{"formula": "ZnSiN2", "sg": "R3m", "case": "at 3 GPa", "xc": "PBE+D3(BJ)", "remark": "doubtful", "mean electronic relative permittivity": 5.892}
{"formula": "PbHgSeTe", "sg": "No. 186", "xc": "DFT (LDA)", "remark": "doubtful", "mean electronic relative permittivity": 13.05, "long-wavelength refractive index (mean over directions)": 3.613}
{"formula": "Ga2AlPAs2", "sg": "No. 119", "case": "(100) plane strained biaxially by -3.6%", "xc": "DFT-PBEsol", "remark": "doubtful", "mean electronic relative permittivity": 11.06, "long-wavelength refractive index (mean over directions)": 3.325}
{"formula": "ordered Cd0.5Zn0.5Se", "sg": "No. 156", "case": "lattice fixed to that of CdZnS2", "xc": "DFT-PBE", "remark": "doubtful", "mean electronic relative permittivity": 7.210}
{"formula": "InBN2", "sg": "No. 156", "xc": "DFT-PBE", "remark": "doubtful", "mean electronic relative permittivity": 8.238}
{"formula": "rock salt sodium fluoride", "sg": "No. 225", "xc": "DFT-PBEsol", "mean electronic relative permittivity": 1.893, "long-wavelength refractive index (mean over directions)": 1.376, "birefringence (extraordinary less ordinary index)": 0.000, "experiment": "electronic permittivity = 1.74, refractive index = 1.327 (298 K)"}
{"formula": "KI", "sg": "Pm-3m", "xc": "DFT-PBE", "mean electronic relative permittivity": 3.222, "experiment": "KI (NaCl structure, Fm-3m): electronic permittivity = 2.69 (square of refractive index)"}
{"formula": "tin(IV) oxide (SnO2)", "sg": "No. 186", "case": "(0001) plane strained biaxially by +4.5%", "xc": "PBE+D3(BJ)", "remark": "doubtful", "mean electronic relative permittivity": 5.955, "experiment": "unstrained SnO2 (rutile, P42/mnm): electronic permittivity = 3.9"}
{"formula": "zinc-blende ZnS", "sg": "F-43m", "case": "-2.4% uniaxial strain along [110]", "xc": "RPBE", "mean electronic relative permittivity": 5.768, "long-wavelength refractive index (mean over directions)": 2.402, "experiment": "unstrained ZnS (zincblende, F-43m): electronic permittivity = 5.07; unstrained ZnS (β, F-43m): refractive index = 2.36 (single crystal, at 600 nm)"}
{"formula": "Cu2GaAlO4", "sg": "No. 10", "case": "lattice fixed to that of Cu2InAlO4", "xc": "DFT-PBEsol", "remark": "doubtful", "mean electronic relative permittivity": 5.563, "long-wavelength refractive index (mean over directions)": 2.359}
{"formula": "InGaAl2Sb4", "sg": "P-4m2", "xc": "DFT-r2SCAN", "remark": "doubtful", "mean electronic relative permittivity": 12.43, "long-wavelength refractive index (mean over directions)": 3.525}
{"formula": "rutile titanium(IV) oxide", "case": "+3% [100]/[001] shear strain", "xc": "DFT-PBEsol", "mean electronic relative permittivity": 7.971, "long-wavelength refractive index (mean over directions)": 2.823, "experiment": "unstrained TiO2 (P42/mnm): electronic permittivity = 6.34 (average over crystal directions); unstrained TiO2 (rutile, P42/mnm): refractive index = 2.71 (average)"}
{"formula": "Ga2PAs", "sg": "Pmn21", "case": "+2% biaxial strain in the (001) plane, other dimensions held", "xc": "DFT-r2SCAN", "remark": "doubtful", "mean electronic relative permittivity": 10.80, "long-wavelength refractive index (mean over directions)": 3.286}
{"formula": "marcasite-type osmium diphosphide", "case": "+2% [100] uniaxial strain", "xc": "DFT-r2SCAN", "remark": "doubtful", "mean electronic relative permittivity": 16.22, "long-wavelength refractive index (mean over directions)": 4.027}
{"formula": "2H-aluminum monophosphide", "case": "+3% [1-100] uniaxial strain, lateral dimensions fixed", "xc": "PBE+D4", "mean electronic relative permittivity": 8.262, "experiment": "unstrained AlP (F-43m): electronic permittivity = 7.54"}
{"formula": "Cs2AgYCl6", "sg": "No. 225", "case": "(001) plane strained biaxially by +2%", "xc": "DFT-PBEsol", "mean electronic relative permittivity": 3.267, "long-wavelength refractive index (mean over directions)": 1.807, "birefringence (extraordinary less ordinary index)": 0.020}
{"formula": "gallium monophosphide (GaP)", "sg": "No. 166", "case": "(11-20) plane strained biaxially by +2%", "xc": "DFT-PBEsol", "remark": "doubtful", "mean electronic relative permittivity": 13.07, "long-wavelength refractive index (mean over directions)": 3.615, "experiment": "unstrained GaP (F-43m): electronic permittivity = 9.08, refractive index = 3.31 (typical value)"}
{"formula": "ordered HfS1.75Se0.25", "sg": "No. 156", "case": "(0001) plane strained biaxially by -1.5%", "xc": "PBE+D3(BJ)", "remark": "doubtful", "mean electronic relative permittivity": 10.14, "long-wavelength refractive index (mean over directions)": 3.184}
{"formula": "ordered Cd0.5Mg0.5Se", "sg": "No. 156", "xc": "DFT-PBE", "remark": "doubtful", "mean electronic relative permittivity": 5.842, "long-wavelength refractive index (mean over directions)": 2.417}
{"formula": "barium triselenide (BaSe3)", "sg": "No. 113", "case": "+3% [100] uniaxial strain", "xc": "DFT-PBEsol", "remark": "doubtful", "mean electronic relative permittivity": 9.464, "long-wavelength refractive index (mean over directions)": 3.076}
{"formula": "Ba2ScTaO6", "sg": "No. 123", "xc": "DFT-PBEsol", "remark": "doubtful", "mean electronic relative permittivity": 5.122, "long-wavelength refractive index (mean over directions)": 2.263}
{"formula": "lead(II) titanate (PbTiO3)", "sg": "No. 38", "xc": "DFT-PBEsol", "mean electronic relative permittivity": 7.098, "long-wavelength refractive index (mean over directions)": 2.664, "experiment": "PbTiO3 (P4mm): electronic permittivity = 7 (300 K); PbTiO3 (tetragonal, P4mm): refractive index = 2.75 (at 589 nm)"}
{"formula": "SnS2", "sg": "Fd-3m", "case": "+1% uniaxial strain along [110]", "xc": "DFT-PBEsol", "remark": "doubtful", "mean electronic relative permittivity": 7.299, "long-wavelength refractive index (mean over directions)": 2.702, "experiment": "unstrained SnS2 (P-3m1): electronic permittivity = 7.6 (in the basal plane, infrared reflectivity), refractive index = 2.16 (at 589 nm, least principal value)"}
{"formula": "SiTe2", "sg": "I-42d", "xc": "DFT-PBEsol", "remark": "doubtful", "mean electronic relative permittivity": 9.998, "long-wavelength refractive index (mean over directions)": 3.162}
{"formula": "MgCd2SeTe2", "sg": "P3m1", "xc": "DFT-PBEsol", "remark": "doubtful", "mean electronic relative permittivity": 7.516, "long-wavelength refractive index (mean over directions)": 2.741}
{"formula": "HfSi2N4", "sg": "R3m", "xc": "DFT-r2SCAN", "mean electronic relative permittivity": 6.580}
{"formula": "aluminium trichloride (AlCl3)", "sg": "No. 12", "xc": "PBE+D3", "mean electronic relative permittivity": 3.097, "long-wavelength refractive index (mean over directions)": 1.760, "experiment": "refractive index = 1.56 (at 589 nm)"}
{"formula": "BaBiS2F", "sg": "No. 129", "xc": "PBE+D3(BJ)", "remark": "doubtful", "mean electronic relative permittivity": 11.20, "long-wavelength refractive index (mean over directions)": 3.346}
{"formula": "Li2PdO2", "sg": "Immm", "case": "+2% biaxial strain in the (100) plane", "xc": "r2SCAN+D3(BJ)", "mean electronic relative permittivity": 4.804}
{"formula": "vacancy-ordered double perovskite rubidium hexachlorostannate(IV)", "xc": "DFT-PBE", "mean electronic relative permittivity": 2.728, "long-wavelength refractive index (mean over directions)": 1.651, "birefringence (extraordinary less ordinary index)": 0.000, "experiment": "refractive index = 1.658 (at 589 nm)"}
{"formula": "ZrSiO4", "sg": "F-43m", "xc": "DFT-PBEsol", "mean electronic relative permittivity": 2.326, "long-wavelength refractive index (mean over directions)": 1.525, "birefringence (extraordinary less ordinary index)": 0.000, "experiment": "ZrSiO4 (phase not stated): electronic permittivity = 3.8 (from refractive index squared); ZrSiO4 (zircon, I41/amd): refractive index = 1.92 (at 589 nm, 298 K), size of the birefringence = 0.059 (at 589 nm, high type)"}
{"formula": "zinc blende germanium carbide", "case": "+3% equibiaxial strain in (001), other strain components zero", "xc": "DFT (LDA)", "mean electronic relative permittivity": 8.384, "long-wavelength refractive index (mean over directions)": 2.896, "birefringence (extraordinary less ordinary index)": -0.048}